Computed values

1. MgZnS2 in I-42d: evGW0@r²SCAN calculated E_gap 4.6 eV
2. CoInO4 in P21/c, on the lattice of IrInO4: DFT-PBEsol calculated E_gap 0.0 eV
3. Nb3Ru2Mo2 in R-3m: DFT-r2SCAN calculated E_gap 0.0 eV
4. NiAs-type PtBi in P63/mmc: WC calculated E_gap 0.0 eV [lab value: band gap = 0 eV (B8_1, a metal, no gap)]
5. cobalt phosphosulfide in Pmn21: MS2 calculated E_gap 0.8 eV [lab value: CoPS (pyrite-type derivative, tetragonal): band gap = 0.4 eV (298 K)]
6. AuZnAl4 in I41/amd, lattice parameters set to NiZnAl4 values: HISS calculated E_gap 0.0 eV
7. tetradymite-type Bi2Se2Te: HSE06+D3(BJ) calculated E_gap 1.1 eV [lab value: Bi2Se2Te (alloy, R-3m): band gap = 0.25 eV (ARPES at 10-80 K)]
8. Y3Cu3SiGe2 in P-62m: r²SCAN+D3(BJ) calculated E_gap 0.0 eV